Q: What does r2SCAN+rVV10 give for Na$_{2}$Po$_{5}$ [C2/m, monoclinic]?
A: The bulk resistivity times mean free path along the axis where the product is largest is 71.0 ×10⁻¹⁶ Ω m².

Q: What does r2SCAN meta-GGA give for CuGa$_{3}$Y$_{2}$ [P3m1, trigonal]?
A: The absorption cross section per particle volume (C$_{abs}$/V) for a small sphere immersed in water, 400 to 700 nm is 14 μm²/μm³ and the absorption cross section per particle volume (C$_{abs}$/V) for a small sphere immersed in water, 700 to 1350 nm is 4.1 μm²/μm³.

Q: What does HSE06 hybrid DFT give for CrSe$_{3}$U [Pnma, orthorhombic]?
A: The computed smallest direct gap is 0.36 eV.

Task: estimate the r2SCAN+rVV10 result for CoITe$_{2}$ [P$\bar{1}$, triclinic].
Answer: 5p-projected electron count per I site in the occupied bands 5.2 and centre of gravity of the occupied I 5p states with respect to the Fermi energy -2.80 eV

Task: estimate the r2SCAN meta-GGA result for O$_{2}$Si [C2/c, monoclinic].
Answer: volume 14.4 Å³ per atom
In the lab, O2Si (P3121) shows a volume of 12.58 Å³/atom (diffraction).

Task: estimate the r2SCAN meta-GGA result for AlC$_{2}$PZr$_{4}$ [P$\bar{6}$m2, hexagonal].
Answer: absorption cross section per particle volume (C$_{abs}$/V) for a small sphere immersed in water, 400 to 700 nm 13 μm²/μm³ and absorption cross section per particle volume (C$_{abs}$/V) for a small sphere immersed in water, 700 to 1350 nm 5.9 μm²/μm³

Task: estimate the HSE06 hybrid DFT result for BeTe$_{2}$Zn [Pmc2$_{1}$, orthorhombic].
Answer: computed smallest direct gap 2.75 eV, computed band gap with SOC 2.17 eV and computed SOC-corrected minimum direct gap 2.46 eV

Task: estimate the r2SCAN+rVV10 result for C$_{15}$H$_{18}$O$_{4}$S [P$\bar{1}$, triclinic].
Answer: energy above the convex hull 213 meV atom⁻¹, atomisation energy per atom 4.74 eV/atom and D$_{calc}$ 1.49 g/cc

Task: estimate the r2SCAN meta-GGA result for Al$_{2}$Cu$_{3}$Zn$_{2}$ [R$\bar{3}$m, rhombohedral].
Answer: unscreened Drude plasma energy 8.25 eV, lowest bare plasma energy over all polarisations 7.96 eV, lowest plasmon frequency 14.26 eV, plasmonic FOM (−Re ε/Im ε) at 633 nm 0.42, solar absorptance of an opaque sample 26 % and daylight transmittance of a 10 nm film 30 %

Task: estimate the r2SCAN meta-GGA result for AlP$_{2}$Ta$_{5}$ [I4/mcm, tetragonal].
Answer: N_5d(E$_{F}$) of Ta in states/(eV·Ta atom) 0.59, N_3p(E$_{F}$) of Al in states/(eV·Al atom) 0.078 and N_3p(E$_{F}$) of P in states/(eV·P atom) 0.11

Task: estimate the r2SCAN meta-GGA result for CeNi$_{2}$P$_{2}$ [I4/mmm, tetragonal].
Answer: spectral width of the indefinite-permittivity range 0.00 eV and avg. Im ε$_{inter}$ for λ from 800 to 2500 nm 41

Q: What does r2SCAN+rVV10 give for Ca$_{2}$La$_{3}$Te$_{6}$Y [C2/m, monoclinic]?
A: The N_3d(E$_{F}$) of Ca in states/(eV·Ca atom) is 0.22, the N_5d(E$_{F}$) of La in states/(eV·La atom) is 1.08, the N_4f(E$_{F}$) of La in states/(eV·La atom) is 0.18, the N_4d(E$_{F}$) of Y in states/(eV·Y atom) is 0.94, the N_5s(E$_{F}$) of Te in states/(eV·Te atom) is 0.003 and the N_5p(E$_{F}$) of Te in states/(eV·Te atom) is 0.071.

Q: What does r2SCAN meta-GGA give for Rb2NaHoF6 [Fm-3m]?
A: The enthalpy of formation is -3.61 eV/atom.

Q: What does r2SCAN meta-GGA give for Hf3Ni [Cmcm]?
A: The bulk resistivity times mean free path along the axis where the product is largest is 21.8 ×10⁻¹⁶ Ω m².

Q: What does r2SCAN meta-GGA give for AuPtZn$_{2}$ [P4/mmm, tetragonal]?
A: The Im ε$_{inter}$ at ħω = 3 eV is 11 and the Im ε$_{inter}$ at ħω = 5 eV is 6.4.

Task: estimate the r2SCAN meta-GGA result for AgAlTi [Imma, orthorhombic].
Answer: 3d-projected electron count per Ti site in the occupied bands 2.8, centre of gravity of the occupied Ti 3d states with respect to the Fermi energy -1.24 eV, 4d-projected electron count per Ag site in the occupied bands 9.7, centre of gravity of the occupied Ag 4d states with respect to the Fermi energy -5.80 eV, 3p-projected electron count per Al site in the occupied bands 2.7 and centre of gravity of the occupied Al 3p states with respect to the Fermi energy -3.30 eV

Q: What does r2SCAN meta-GGA give for FeNi2Pt3 [Cmmm]?
A: The Fe magnetic moment is 3.41 Bohr magnetons.

Q: What does r2SCAN+rVV10 give for BrI$_{2}$LaNPu [C2/m, monoclinic]?
A: The conduction-band effective mass is 42.00 m_e.

Q: What does r2SCAN meta-GGA give for Zr2CuAu [Pmma]?
A: The absorption cross section per particle volume (C$_{abs}$/V) for a small sphere immersed in water, 400 to 700 nm is 11 μm²/μm³ and the absorption cross section per particle volume (C$_{abs}$/V) for a small sphere immersed in water, 700 to 1350 nm is 4.7 μm²/μm³.

Task: estimate the r2SCAN+rVV10 shifted to the HSE06 gap result for C$_{11}$H$_{9}$ClN$_{2}$ [P$\bar{1}$, triclinic].
Answer: direct absorption edge (α = 1 μm⁻¹) 3.79 eV, computed blueshift of the absorption onset from the bandgap 0.13 eV, direct absorption edge (α = 10 μm⁻¹) 3.87 eV, 589 nm absorption coefficient due to k-conserving transitions 0.00 per μm and photovoltaic efficiency limit of a 0.5 μm film from direct optical transitions 0.3 %

Q: What does r2SCAN meta-GGA give for Ag$_{5}$Ge [Cmmm, orthorhombic]?
A: The DOS(E$_{F}$) is 0.30 per eV per atom.

Task: estimate the r2SCAN meta-GGA result for CNbPTi [P$\bar{3}$m1, trigonal].
Answer: avg. Bader charge (Ti) 1.63 e, avg. Bader charge (Nb) 1.58 e, avg. Bader charge (C) -1.91 e and avg. Bader charge (P) -1.30 e

Q: What does r2SCAN meta-GGA give for PaCuGe [P-6m2]?
A: The intensity reflection coefficient at 450 nm is 46 %, the intensity reflection coefficient at 550 nm is 48 %, the intensity reflection coefficient at 633 nm is 59 % and the intensity reflection coefficient at 650 nm is 58 %.

Q: What does r2SCAN meta-GGA give for LaNiAu [C2/m]?
A: The 5d-projected electron count per Au site in the occupied bands is 9.6 and the centre of gravity of the occupied Au 5d states with respect to the Fermi energy is -4.91 eV.

Q: What does r2SCAN meta-GGA give for PS$_{3}$Ti$_{3}$ [I4$_{1}$32, cubic]?
A: The avg. Bader charge (Ti) is 1.67 e, the avg. Bader charge (P) is -1.65 e and the avg. Bader charge (S) is -1.11 e.

Task: estimate the r2SCAN+rVV10 result for Cs4CrS4 [P42/nmc].
Answer: avg. Bader charge (Cs) 0.79 e, avg. Bader charge (Cr) 1.38 e and avg. Bader charge (S) -1.14 e

Q: What does r2SCAN+rVV10 give for Rb$_{2}$Sc$_{2}$Te$_{6}$U [C2/m, monoclinic]?
A: The energy above the convex hull is 18 meV atom⁻¹, the atomisation energy per atom is 4.17 eV/atom and the D$_{calc}$ is 5.11 g/cc.

Q: What does r2SCAN meta-GGA give for mertieite-II (Pd$_{8}$Sb$_{3}$)?
A: The bulk resistivity times mean free path along the axis where the product is largest is 31.1 ×10⁻¹⁶ Ω m².

Task: estimate the r2SCAN+rVV10 result for PaPo$_{3}$Rb [P6$_{3}$/mmc, hexagonal].
Answer: principal component of the electric field gradient at the rubidium site 1.91 ×10²¹ V/m², η of the EFG at Rb 0.00, magnitude of the Rb quadrupole coupling constant 6.17 MHz, highest Rb NQR frequency 3.08 MHz, principal component of the electric field gradient at the polonium site -11.6 ×10²¹ V/m² and η of the EFG at Po 0.10

Task: estimate the r2SCAN meta-GGA result for IrNi$_{2}$Zn$_{4}$ [I4/mmm, tetragonal].
Answer: shortest Ir–Zn bond length 2.51 Å and shortest Ni–Zn bond length 2.51 Å

Task: estimate the r2SCAN meta-GGA result for AgIn$_{3}$ [Pm$\bar{3}$m, cubic].
Answer: CIELAB lightness L* 94, redness (a*) -1, color parameter b* 2 and chroma C* 2

Task: estimate the r2SCAN meta-GGA result for Nb$_{7}$Zn$_{6}$ [R$\bar{3}$m, rhombohedral].
Answer: N_4d(E$_{F}$) of Nb in states/(eV·Nb atom) 0.62 and N_3d(E$_{F}$) of Zn in states/(eV·Zn atom) 0.014